Computed values

ordered Sr₀.₅Ca₀.₅AlSiO₄F (C2, No. 5), ε_biax = -1.5% in the (010) plane
functional: DFT-r2SCAN
strain energy per atom: 4.464 meV per atom
average in-plane stress (tensile positive): -4.404 GPa

B₄PAs₂Sb (Pmm2, No. 25)
functional: MS1
enthalpy of formation: -0.1 eV per atom

ZnSrSbH (P3m1, No. 156)
functional: DFT-HSE06
conduction-band effective mass: 0.23 m_e

Ga3AlN3Sb (R3m)
functional: PET-OMat-S (machine-learned potential)
remark: doubtful: the cell is unstable against strain in DFT
single-crystal elastic constant C44: 12.90 GPa
Voigt-Reuss-Hill Poisson ratio ν_VRH: 0.331

palladinite (palladium oxide), +3% uniaxial deformation along [001]
functional: optB86b-vdW
V/N: 13 Å3/atom
observed: unstrained PdO (P42/mmc): volume = 12.23 Å³/atom (diffraction)

Ni₂PdSc₃ (P4/mmm, No. 123)
functional: DFT-PBEsol
product of resistivity and electron mean free path in the ab plane: 7.748 10⁻¹⁶ Ω m²
c-axis resistivity–mean free path product: 8.372 10⁻¹⁶ Ω m²
Voigt-Reuss-Hill Poisson ratio ν_VRH: 0.338
longitudinal wave velocity of the polycrystalline aggregate: 5.379 km s⁻¹
speed of sound (shear waves, polycrystal): 2.662 km s⁻¹
elastic Debye temperature θD: 353.4 K

ε-titanium monoxide, ε_biax = -1.6% in the (101̄0) plane
functional: DFT-r2SCAN
lattice parameter c: 2.822 angstrom
density: 5.279 g cm⁻³
mean nearest-neighbour distance: 1.995 angstrom
minimum first-shell coordination distance d_min of Ti: 1.949 angstrom
maximum distance from Ti to its first-shell neighbors: 2.087 angstrom
lattice strain perpendicular to the (101̄0) planes: 1.136 %
observed: unstrained TiO (P-62m): a = 4.994, c = 2.877 Å (single crystal, X-ray diffraction); unstrained TiO (rock salt, Fm-3m): density = 4888 kg/m³

SnPtSeS₂ (C2/m, No. 12)
functional: rVV10
conduction-band effective mass: 0.31 m_e

PdErSb (F4̄3m, No. 216)
functional: DFT-PBEsol
wavenumber of the lowest-lying optical phonon at the Brillouin zone centre (negative if imaginary): 136.6 cm⁻¹

Sn₂CdSrO₆ (R3, No. 146)
functional: DFT (LDA)
conduction-band effective mass: 0.25 m_e

Ni₂EuSi₂ (I4/mmm, No. 139)
functional: MACE-MPA-0 (machine-learned potential)
V/N: 16 Å3/atom

ordered HgS₀.₁₂₅Se₀.₈₇₅ (P3m1, No. 156)
functional: Stillinger-Weber (force field)
V/N: 28 Å3/atom

GaSeBr (P2₁/m, No. 11)
functional: SevenNet-0+D3(BJ) (machine-learned potential)
remark: doubtful: it relaxed to a cell whose proportions differ from the given one's by over 8%
V/N: 28 Å3/atom

SrSc2HfO6 (R3)
functional: DFT-PBEsol
static dielectric constant: 18

Be₂MgN₂ (P3̄m1, No. 164)
functional: evGW@r2SCAN
theoretical Eg: 6.3 eV

In₃Cu₂ (P3̄m1, No. 164)
functional: DFT-r2SCAN
wavenumber of the lowest-lying optical phonon at the Brillouin zone centre (negative if imaginary): 66.07 cm⁻¹